Simulation summary

* strontium silver gold oxide Sr2AgAuO4 [No. 12]: hybrid DFT (HSE06) formation energy per atom -1.45 eV/atom
* COSe [No. 160]: r²SCAN+rVV10 atomic volume 22.0 Å³/atom
* Mn-Pd compound MnPd5 [No. 189]: DFT (LDA) (remark: not the ground state) magnetic moment 0.78 μB/atom
* hafnium tantalum molybdenum carbide HfTa2Mo3C6 [No. 123]: HISS atomic volume 10.6 Å³/atom
* manganese rhodium fluoride MnRhF6 [No. 148]: DFT-PBEsol (remark: not the ground state) mean density of states in a window of roughly ±0.2 eV centred on E_F 0.634 states/eV per atom, spin polarisation of the electronic states near the Fermi level 100 %, Hill shear modulus 12.33 GPa, Young's modulus E in the Hill approximation 33.18 GPa, C11 49.22 GPa, C12 13.12 GPa
* calcium silver zinc silicide CaAgZnSi2 [No. 119]: DFT-PBEsol atomic volume 17.9 Å³/atom
* Ba2SrLa3N3O3 [No. 8]: DFT-PBEsol (remark: doubtful: it relaxed to a cell whose proportions differ from the given one's by over 8%) average ε_∞ 6.570, zero-frequency electronic refractive index (directional average) 2.563
* Hf2ZrS2Se2Te2 [No. 12]: HSE06+D3(BJ) atomic volume 24.8 Å³/atom
* Li2H4O2BrI [No. 25], -1% uniaxial strain parallel to [001]: DFT-PBEsol (remark: doubtful: two programs disagree under PBEsol) static k value 12.1
* MoO2 [P42/mnm], on the lattice of VO2: hybrid DFT (HSE06) (remark: without LO-TO splitting) highest optical phonon frequency at Γ 896 cm^-1; vs observed: MoO2 (monoclinic, P21/c): highest zone-centre phonon = 740 cm⁻¹ (film, Raman spectroscopy)
* Ta-W-Ti compound Ta2W3Ti2 [No. 166]: DFT (r2SCAN) intrinsic resistivity at 300 K 33.8 uOhm cm
* SnGe2SiO8 [No. 10]: vdW-DF3-opt2 effective mass of electrons 0.24 m₀
* EuAs2O4I [P4/mmm]: DFT-PBEsol atomic volume 15.6 Å³/atom
* cesium potassium indium chloride CsKIn2Cl6 [No. 146]: WC hole effective mass m_h* harmonically averaged over directions 1.062 m₀
* BaSrPdZn [R3m], on the lattice of BaSrPdAl: mBEEF mean density of states in a window of roughly ±0.2 eV centred on E_F 0.668 states/eV per atom
* lithium aluminum iridium oxide Li2AlIrO4 [No. 10], -1% isotropic strain within the (100) plane: DFT (r2SCAN) E_strained − E_unstrained 2.403 meV atom⁻¹, avg. in-plane stress (+ = tension) -4.351 GPa